Calculated properties

Formula & Symmetry & Case & observed & Method & Remark & Result \\
\hline
Zn$_5$CdO$_6$ & R3, rhombohedral & neutral vacancy on the oxygen sublattice (V$_\text{O}$) (site 1 of 4), supercell of 24 atoms & - & DFT (PBEsol) & - & calculated max. energy gap near E$_F$ 0.836 eV; calculated HOMO-LUMO energy gap ΔE$_{HL}$ 0.836 eV \\
AlMg & R$\bar{3}$m, rhombohedral & germanium replacing aluminum (Ge$_\text{Al}$), 1 out of 16 & - & optB88-vdW & doubtful: it includes the strain energy of another functional's geometry & ΔE$_{sub}$ -0.08 eV \\
zinc-blende copper(I) chloride & - & (110)-oriented surface, d$_{slab}$ = 13.1 Å & - & DFT (PBEsol) & - & γ$_{surf}$ -0.06 J/m^2 \\
monoclinic Hf1 S2 Se2 Ta1 & Pm & two-dimensional crystal, number of layers: 2 & - & optB88-vdW & - & cleavage energy 0.47 J/m^2 \\
Zn$_3$CdMg$_2$O$_6$ & Cm, monoclinic & - & - & PBE+D3 & - & cell volume per atom 12.8 A^3/atom \\
wurtzite AlN & P63mc & (11-20) surface, 7.8 Å film & AlN (P63mc): electron affinity 1.9 eV & DFT (PBEsol) & - & electron affinity (EA) 3.01 eV \\
thallium(I) oxide & R$\bar{3}$m, rhombohedral & 2D form, layer count 2 & - & PBE+D4 & - & calculated bandgap energy 0.98 eV \\
AlScYN$_3$ & P1, triclinic & neutral vacancy on the nitrogen sublattice (V$_\text{N}$) (next to 3 Al, 2 Sc and 1 Y), vs. pure elements, 24 atoms/cell & - & PET-OMat-S (machine-learned potential) & - & E$_{form}$ 3.33 eV \\
Mn2InB2 & Cmmm & (100) surface, 7.2 Å film & - & DFT (PBE) & doubtful & DOS near E$_F$ (about ±0.2 eV) 1.258 states/eV per atom \\
Pd$_2$LaAs$_2$ & I4/mmm, tetragonal & (100)-oriented surface, d$_{slab}$ = 6.4 Å & - & DFT-LDA & doubtful & DOS near E$_F$ (about ±0.2 eV) 0.504 states/eV per atom \\
SnGe3Se2Te2 & R3m & neutral Se vacancy (next to 3 Ge and 3 Sn), 32-atom cell & - & B3LYP & doubtful & calculated max. energy gap near E$_F$ 0.564 eV \\
GeSi2N4 & P21/m & (010) surface, 4.4 Å film & - & PBEsol+D3 & doubtful: it includes the strain energy of another functional's geometry & γ$_{surf}$ 2.97 J/m^2 \\
MoVTi$_2$N$_2$ & Imm2, orthorhombic & (100)-oriented surface, d$_{slab}$ = 6.0 Å & - & r2SCAN meta-GGA & - & mean nearest-neighbor separation 1.974 angstrom; film thickness t from the outermost nuclear positions 4.425 angstrom; shortest interatomic distance 1.846 angstrom \\
Pb$_4$SO$_3$ & - & 2D form & - & DFT (PBEsol) & doubtful: it includes the strain energy of another functional's geometry & E$_{form}$ -0.75 eV per atom \\
PtMnSb & - & (110) surface slab, t ≈ 11 Å, outermost Mn atoms replaced with Re & - & r²SCAN+rVV10 & - & WF 4.91 eV \\
ordered AlP$_{0.5}$As$_{0.5}$ & R3m, rhombohedral & (11$\bar{2}$0)-oriented surface, d$_{slab}$ = 3.9 Å & - & HSE06@PBE & - & electron affinity (EA) 3.39 eV \\
Mo$_2$SSe$_2$Te & P3m1, trigonal & neutral tellurium self-interstitial (Te$_\text{i}$), vs. pure elements, 24 atoms/cell & - & PBE+D3(BJ) & - & E$_{form}$ 3.62 eV \\
NiCoGeSi & Pmn2$_1$, orthorhombic & (010)-oriented surface, d$_{slab}$ = 5.3 Å & - & DFT (PBEsol) & doubtful: it includes the strain energy of another functional's geometry & γ$_{surf}$ 2.31 J/m^2 \\
SrCo2P2 & I4/mmm & - & - & DFT (PBEsol) & - & magnetic moment 0.14 Bohr magnetons per atom \\
Fe2CoNi2 & Cm & - & - & DFT (PBE) & doubtful: the average over energy may be far from the value at the Fermi level itself, and can even change the other way & DOS near E$_F$ (about ±0.4 eV) 1.034 states/eV per atom \\
ordered Mg$_{0.5}$Zn$_{0.5}$O & P3m1, trigonal & (11$\bar{2}$0)-oriented surface, d$_{slab}$ = 8.2 Å & Mg0.5Zn0.5O (alloy, P63mc): band gap 4.5 eV (film) & r2SCAN meta-GGA & - & calculated min. direct gap 2.628 eV \\
Sb$_2$SeTe$_2$ & R3m, rhombohedral & - & Sb2SeTe2 (R-3m): volume 30.32 Å³/atom (302 K, diffraction) & PBE+D3(BJ) & - & cell volume per atom 29.7 A^3/atom \\
GaAsP2 & Cm & - & - & PET-OMat-S+D3(BJ) (machine-learned potential) & - & incompressibility 55 GPa \\
HfTi$_2$CN$_2$ & P3m1, trigonal & - & - & PET-MAD-S 1.6 (machine-learned potential) & - & elastic modulus C$_{44}$ 190.7 GPa; polycrystalline Poisson's ratio ν (Hill average) 0.221 \\